C7H8KNO3 (space group P2_1/c) by r²SCAN+rVV10 -> volume 9.8 Å³/atom
Gd4N2Se2S (space group C2/m) by r2SCAN meta-GGA -> electrons per atom (filled shells, Gd 5d) 1.7, band centre from the valence band top (filled shells, Gd 5d) -2.29 eV, electrons per atom (filled shells, Gd 4f) 7.1, band centre from the valence band top (filled shells, Gd 4f) -3.64 eV, electrons per atom (filled shells, N 2p) 4.0, band centre from the valence band top (filled shells, N 2p) -1.21 eV
Pt5VP (space group P4/mmm) by r²SCAN + spin-orbit coupling -> orbital moments (spins along c, V) 0.097 μB, orbital moments (spins along a, V) 0.105 μB
La2Ni2Ge (space group Immm) by r2SCAN meta-GGA -> interband ε2 (0.5 eV) 44, interband ε2 (0.75 eV) 38, interband ε2 (1 eV) 31, interband ε2 (1.25 eV) 31, interband ε2 (1.5 eV) 27, interband ε2 (2 eV) 21
PuThNa2Te4 (space group P2/m) by r²SCAN+rVV10 -> site moments (Th) 0.12 μB, site moments (Pu) 5.32 μB
delta-WN by r2SCAN meta-GGA -> reflectance (450 nm) 37 %, reflectance (550 nm) 58 %, reflectance (633 nm) 83 %, reflectance (650 nm) 85 %
TiVMo4 (space group P4/mmm) by r2SCAN meta-GGA -> resistivity times mean free path along worst axis 12.3 ×10⁻¹⁶ Ω m²
CoFeB (space group Pnma) by r2SCAN meta-GGA -> site moments (Fe) 2.72 μB, site moments (Co) 1.07 μB, site moments (B) -0.14 μB
ScPdTeO6 (space group P4_2nm) by HSE06 hybrid DFT -> sizes of the largest moments within atomic spheres (Pd) 0.59 μB, sizes of the largest moments within atomic spheres (O) 0.10 μB
PdIr5La8 (space group I-4) by r2SCAN meta-GGA -> elastic constant (C11) 108 GPa, elastic constant (C12) 46.3 GPa, elastic constant (C13) 48.4 GPa, elastic constant (C33) 111 GPa, elastic constant (C44) 14.1 GPa, elastic constant (C66) 11.7 GPa
MnPt3 (space group Cmmm) by r2SCAN meta-GGA -> nearest neighbours (Mn–Pt) 2.76 Å, nearest neighbours (Pt–Pt) 2.76 Å
LSO (Lu2SiO5) by HSE06 hybrid DFT -> calculated least direct gap 6.25 eV, calculated band gap with spin-orbit coupling 6.24 eV, calculated least direct gap with spin-orbit coupling 6.24 eV; vs experiment: optical gap = 6.6 eV (8 K)
SnInPbBr5 (space group C2/c) by r²SCAN+rVV10 -> energy above hull 83 meV/atom, cohesive energy 2.90 eV/atom, density 4.73 g/cm³, formation energy with spin-orbit coupling -0.776 eV/atom
Ti2MnNa2Te6 (space group C2/m) by r²SCAN+rVV10 -> energy of formation -0.83 eV/atom
TiK2F6 (space group P-3m1) by r²SCAN shifted to the HSE06 gap -> refractive index at long wavelengths 1.52, electronic permittivity 2.31, refractive index at 589 nm 1.53, birefringence at long wavelengths 0.018, birefringence at 589 nm 0.018, Abbe number 58; vs experiment: refractive index = 1.475 (at 589 nm)
In3AuSc4 (space group P4/mmm) by r2SCAN meta-GGA -> reflectance (450 nm) 49 %, reflectance (550 nm) 48 %, reflectance (633 nm) 48 %, reflectance (650 nm) 48 %
NaBi2FeO6 (space group R3) by r²SCAN+U -> bulk modulus 109 GPa
Ba3Sr3Sb4As2 (space group P-62m) by r²SCAN+rVV10 -> mean Bader basin volume (Ba) 30.5 Å³, mean Bader basin volume (Sr) 22.7 Å³, mean Bader basin volume (Sb) 51.5 Å³, mean Bader basin volume (As) 41.8 Å³
Ag6Cs4S5 (space group P31m) by r²SCAN+rVV10 -> distance to the next valence band 0.00 eV
Au3Pt2Ba8 (space group C2/m) by r2SCAN meta-GGA -> plasma frequency 1.95 eV, rms Fermi velocity 2.93 ×10⁵ m/s, resistivity times mean free path 40.7 ×10⁻¹⁶ Ω m², lowest plasma frequency 1.70 eV, highest plasma frequency 2.14 eV, resistivity times mean free path along best axis 33.9 ×10⁻¹⁶ Ω m²
InCu2Y2 (space group P4/mbm) by r2SCAN meta-GGA -> states at the Fermi level 0.80 per eV per atom
Ni2CeP2 (space group I4/mmm) by r2SCAN meta-GGA -> permittivity at 633 nm (ε1) -3.3, permittivity at 633 nm (ε2) 17
NiAgRbF6 (space group P312) by r²SCAN+U -> site moments (Ag) 0.93 μB, site moments (Ni) -1.71 μB, site moments (F) 0.13 μB
PtSnO4 (space group C2/m) by r²SCAN + spin-orbit coupling -> valence spin splitting 0.00 meV, valence spin splitting coefficient α 0.00 eV Å, conduction spin splitting 0.00 meV, conduction spin splitting coefficient α 0.00 eV Å